Calculated properties

- Cu2ZnSnS4 (space group Pmn21): r2SCAN meta-GGA bulk elastic modulus 76 GPa [lab value: Cu2ZnSnS4 (ordered kesterite, I-4): bulk modulus = 74 GPa (300 K, high-pressure powder XRD)]
- FeRh5Al6 (space group Immm): r2SCAN meta-GGA bulk elastic modulus 201 GPa
- Au2 Sc2 Sn1 (space group P4/mbm, #127): r2SCAN meta-GGA bulk elastic modulus 105 GPa
- Pt7Ag3 (space group Amm2): r2SCAN meta-GGA bulk elastic modulus 208 GPa
- Sr3MgZn7 (space group Cmcm): r2SCAN meta-GGA bulk elastic modulus 37 GPa
- Mo2Zn9Ga3 (space group P-3m1): r2SCAN meta-GGA bulk elastic modulus 114 GPa
- W8Cr (space group R-3): r2SCAN meta-GGA bulk elastic modulus 313 GPa
- Ge1 Ru6 V5 (space group P2/m, #10): r2SCAN meta-GGA bulk elastic modulus 259 GPa
- Ba1 O9 Ru3 (space group P21/m, #11): r2SCAN meta-GGA bulk elastic modulus 113 GPa
- Ca2 Ga1 N4 P1 (space group I-4, #82): r2SCAN meta-GGA bulk elastic modulus 135 GPa
- Bi2 Se4 Tl1 (space group R-3m, #166): r2SCAN+rVV10 bulk elastic modulus 39 GPa
- RuTeSe (space group P213): r2SCAN+rVV10 bulk elastic modulus 137 GPa